HSE06+D3 gives vacancy-ordered double perovskite Cs2SnBr6 (space group Fm-3m) a cell volume per atom of 34.4 Å³/atom. Measurements on MnSi (P213) find a volume of 11.82 Å³/atom (diffraction). PET-OMat (a learned potential that was trained on PBE), at its own relaxed structure and not DFT's predicts that B20 MnSi (space group P213) has a cell volume per atom of 11.6 Å³/atom. As measured, K2CuIn3Se6 (C2/c) has a volume of 28.88 Å³/atom (293 K, diffraction). PBE+D3 gives K2CuIn3Se6 (space group C2/c, No. 15) a cell volume per atom of 28.9 Å³/atom. BEEF-vdW predicts that chalcopyrite cadmium silicon diarsenide has a cell volume per atom of 25.1 Å³/atom. Experimentally, IrSb3 (Im-3) has a volume of 24.76 Å³/atom (diffraction). vdW-DF2 predicts that iridium triantimonide (IrSb3) (space group Im-3, No. 204) has a cell volume per atom of 28.7 Å³/atom. Measurements on Na2Ti6O13 (C2/m) find a volume of 12.20 Å³/atom (diffraction). revPBE predicts that disodium hexatitanate (Na2Ti6O13) (space group C2/m, No. 12) has a cell volume per atom of 12.8 Å³/atom. In the lab, Mg4Ta2O9 (P-3c1) shows a volume of 10.82 Å³/atom (diffraction). revTPSS predicts that corundum-type Mg4Ta2O9 has a cell volume per atom of 10.9 Å³/atom. rev-vdW-DF2 predicts that BaMn2Sb2 (space group I4/mmm, No. 139) has a cell volume per atom of 26.3 Å³/atom. Measurements on CaNb2O6 (Pbcn) find a volume of 12.41 Å³/atom (diffraction). revTPSS gives CaNb2O6 (space group Pbcn) a cell volume per atom of 12.6 Å³/atom. Experiment gives TlBr (Pm-3m) a volume of 31.52 Å³/atom (diffraction). DFT (PBE) predicts that CsCl-type thallium monobromide has a cell volume per atom of 33.3 Å³/atom. DFT (LDA) gives LaRu4P12 (space group Im-3) a cell volume per atom of 15.0 Å³/atom. In the lab, FePt (P4/mmm) shows a volume of 13.70 Å³/atom (diffraction). revPBE predicts that L10 iron platinum has a cell volume per atom of 14.3 Å³/atom. Experimentally, NbIr (P4/mmm) has a volume of 15.67 Å³/atom (diffraction). optB86b-vdW gives L10 NbIr a cell volume per atom of 15.8 Å³/atom. Measurements on Sb2S3 (Pnma) find a volume of 24.25 Å³/atom (173 K, diffraction). PET-OMat (a learned potential that was trained on PBE), at its own relaxed structure and not DFT's gives stibnite diantimony trisulfide a cell volume per atom of 26.3 Å³/atom. When Ag7PbP3S12 (P21/c) is measured, the volume is 21.37 Å³/atom (293 K, diffraction). revPBE gives Ag7PbP3S12 (space group P2_1/c, No. 14) (remark: it relaxed far from the starting structure) a cell volume per atom of 24.6 Å³/atom. Experiment gives CsMnBr3 (P63/mmc) a volume of 32.76 Å³/atom (diffraction). r2SCAN+D3 gives caesium manganese bromide (CsMnBr3) (space group P6_3/mmc, No. 194) a cell volume per atom of 32.1 Å³/atom. When CrCl3 (P3212) is measured, the volume is 22.60 Å³/atom (diffraction). optB88-vdW predicts that monoclinic chromic chloride has a cell volume per atom of 22.4 Å³/atom. Experimentally, K2O (Fm-3m) has a volume of 22.22 Å³/atom (diffraction). revPBE predicts that antifluorite dipotassium monoxide (space group Fm-3m, No. 225) has a cell volume per atom of 24.1 Å³/atom. revTPSS gives Sc3CrO6 (space group R-3, No. 148) a cell volume per atom of 11.4 Å³/atom. Measurements on Ba5In4Te4S7 (Imm2) find a volume of 31.43 Å³/atom (293 K, diffraction). hybrid DFT (HSE06) predicts that Ba5In4Te4S7 (space group Imm2, No. 44) has a cell volume per atom of 32.2 Å³/atom. Measurements on MoBr3 (Pmmn) find a volume of 28.53 Å³/atom (diffraction). PBE0 gives molybdenum(III) bromide (MoBr3) (space group Pmmn, No. 59) a cell volume per atom of 37.5 Å³/atom. When Be3Al2Si6O18 (P6/mcc) is measured, the volume is 11.63 Å³/atom (diffraction). DFT (PBE) predicts that beryl (Be3Al2Si6O18) has a cell volume per atom of 12.0 Å³/atom. In the lab, AgI (P63mc) shows a volume of 34.03 Å³/atom (diffraction). r2SCAN+D3 gives β-silver monoiodide (space group P6_3mc, No. 186) a cell volume per atom of 34.8 Å³/atom. In the lab, Rb2S (Fm-3m) shows a volume of 37.31 Å³/atom (diffraction). hybrid DFT (HSE06) gives antifluorite dirubidium sulfide a cell volume per atom of 39.3 Å³/atom.